First-principles data

GFN1-xTB (tight binding) run on AlAs, +1.5% strain applied along the [110] axis finished: volume = 21.8 Å^3/atom; vs observed: unstrained AlAs (F-43m): volume = 22.67 Å³/atom (diffraction)
Tersoff (force field) run on ordered Si0.5Ge0.5 in P-6m2 finished: volume = 21.3 Å^3/atom